Computed values

Crystal & Space group & System & measured & Theory & Result \\
\hline
PdPtNi$_6$ & P4/mmm, No. 123 & - & - & PET-OMat-S (machine-learned potential) & formation energy 0.0 eV per atom \\
MoSn2 & P6222 & - & - & DFT-PBEsol & arithmetic mean of the Voigt and Reuss shear moduli 80.41 GPa; isotropic Young's modulus in the Voigt–Reuss–Hill (VRH) scheme 202.1 GPa; elastic stiffness coefficient c$_{11}$ 240.8 GPa; elastic stiffness coefficient c$_{12}$ 71.98 GPa; elastic stiffness coefficient c$_{13}$ 87.17 GPa \\
Fe$_3$Co$_3$Mg$_2$C$_2$ & P4mm, No. 99 & - & - & PET-OMat-S (machine-learned potential) & average volume per atom 11 Å^3/atom \\
MoNiP$_2$ & P$\bar{3}$m1, No. 164 & (0001)-plane biaxial strain: +1.6%, cell clamped out of plane & - & MACE-MPA-0 (machine-learned potential) & E$_{strained}$ − E$_{unstrained}$ 7.423 meV atom⁻¹; average in-plane normal stress (+ tensile, − compressive) 5.243 GPa \\
1T-SnSe$_2$ & - & +3% (0001) biaxial strain & unstrained SnSe2 (P-3m1): volume 25.73 Å³/atom (diffraction) & PBE+D3(BJ) & average volume per atom 26 Å^3/atom \\
ZrMoTi$_2$Si$_4$ & Pmmm, No. 47 & - & - & DFT-PBEsol & theoretical density 5.455 g/cm3; average distance from each atom to its closest neighbor 2.575 angstrom; lattice parameter a 3.581 angstrom; b-axis length 4.457 angstrom; lattice parameter c 7.538 angstrom; mean distance between the molybdenum site and the 12 closest atoms 2.824 angstrom \\
alpha-PbSnF$_4$ & - & - & - & r²SCAN+rVV10 & average electron effective mass 0.65 m_0 \\
PdPtSbPb & P3m1, No. 156 & - & - & DFT-PBE & average DOS within approximately ±0.2 eV of the Fermi level 0.446 states/eV per atom; avg. Fermi velocity v$_F$ 7.635 10⁵ m/s \\
HfZr$_3$O$_8$ & Amm2, No. 38 & - & - & DFT-PBEsol & average electron effective mass 0.79 m_0 \\
TaNbC$_2$ & P4/mmm, No. 123 & +0.75% [110] uniaxial strain & - & DFT-r2SCAN & average volume per atom 11 Å^3/atom \\
CsTlF$_3$ & Fm$\bar{3}$m, No. 225 & -0.8% (110) biaxial strain & - & PET-OMAD-S (machine-learned potential) & E$_{strained}$ − E$_{unstrained}$ 0.406 meV atom⁻¹; average in-plane normal stress (+ tensile, − compressive) -0.387 GPa \\
Co3PtSi4 & R3 & - & - & DFT-PBEsol & average volume per atom 11 Å^3/atom \\